Calculated properties

## β-cristobalite-type GeO₂ in I4̄2d, under biaxial strain of +1% in the (001) plane
r2SCAN meta-GGA results
V/N: 16 Å³/atom
experiment: unstrained GeO2 (P42/mnm): volume = 9.26 Å³/atom (diffraction)

## rhombohedral InSe, under biaxial strain of -1.2% in the (0001) plane
PET-OMat-S+D3(BJ) (machine-learned potential) results
remark: without LO-TO splitting
highest Γ-point phonon frequency: 226 cm⁻¹
experiment: unstrained InSe (γ (3R), R3m): highest zone-centre phonon = 225 cm⁻¹ (single crystal, A1 nonpolar mode, Raman scattering)

## MgAgInAl in Cm, on the lattice of MgAgInGa
r2SCAN meta-GGA results
λ: 0.315
electron mean free path at room temperature: 17.38 nm

## Ag5In in C2/m
HSE06 hybrid DFT results
wavenumber of the lowest-lying optical phonon at the Brillouin zone centre (negative if imaginary): 60.61 cm⁻¹

## K₃AgC₄N₄ in R3c
r2SCAN meta-GGA results
static k value: 6

## Ta₂O₅ in Pmmn, ε_[010] = -1.5%, uniaxial
r2SCAN meta-GGA results
wavenumber of the lowest-lying optical phonon at the Brillouin zone centre (negative if imaginary): 26.24 cm⁻¹
directionally averaged lattice thermal conductivity κL at room temperature: 11.55 W/(m·K)
average lattice thermal conductivity of the isotopically pure crystal at room temperature: 11.55 W/(m·K)
experiment: Ta2O5 (phase not stated): thermal conductivity = 0.2 W/(m K) (thin film coating, photothermal displacement)

## AuZn₂Al in I4̄m2
PET-OMat-S (machine-learned potential) results
remark: without LO-TO splitting
highest Γ-point phonon frequency: 222 cm⁻¹

## Ca₄AsSeSCl in I4̄m2, ε_[100] = +0.5%, uniaxial
r2SCAN meta-GGA results
static k value: 12

## Ca₂CuO₃ in Immm, -3% uniaxial deformation along [100], cell otherwise fixed
r2SCAN meta-GGA results
remark: without LO-TO splitting
highest Γ-point phonon frequency: 659 cm⁻¹
experiment: unstrained Ca2CuO3 (Immm): highest zone-centre phonon = 670 cm⁻¹ (powder, FTIR transmission)

## Zn4SeS2Te in Cm, +2.4% uniaxial strain along [100]
DFT (PBEsol) results
computed electronic band gap: 0.6 eV

## VMnGa₂ in F4̄3m
HISS results
computed electronic band gap: 0.0 eV

## Sc2TiNbO7 in Cm
r2SCAN meta-GGA results
V/N: 13 Å³/atom

## Na₂LaScSeS₃ in Pm, under biaxial strain of +1% in the (010) plane
vdW-DF3-opt2 results
V/N: 24 Å³/atom

## Sb₂B₃P₄As in R3m
HSE06 hybrid DFT results
computed electronic band gap: 0.0 eV

## InGa₅P₄As₂ in P1
r2SCAN+SOC results
remark: doubtful: it includes the strain energy of another functional's geometry
formation energy: -0.5 eV atom⁻¹

## CsIrTe₂ in P6₃/mmc
optB88-vdW results
effective mass of electrons: 0.23 mₑ

## In2Al5P3As4 in R3m, -3% uniaxial strain along [0001]
DFT (PBEsol) results
static k value: 12

## Cd₅ZnSTe₅ in P3m1
DD-RSH-CAM results
computed electronic band gap: 1.4 eV

## Sc3H2FBr3I3 in Cm
vdW-DF-cx results
effective mass of electrons: 1.75 mₑ

## Sc₂ZrGaC in P4/mmm
r2SCAN-L results
computed electronic band gap: 0.0 eV

## CsLiCd₃O₄ in Cm
MACE-MPA-0 (machine-learned potential) results
formation energy: -1.3 eV atom⁻¹

## V₂Si in I4/mcm
SevenNet-l3i5 (machine-learned potential) results
wavenumber of the lowest-lying optical phonon at the Brillouin zone centre (negative if imaginary): 132.9 cm⁻¹

## Ag₅BrI₄ in I4/mmm, under biaxial strain of -1% in the (110) plane
DFT (PBEsol) results
computed electronic band gap: 0.4 eV

## AgAlSe2O8 in C2/m
HSE06 hybrid DFT results
computed electronic band gap: 3.8 eV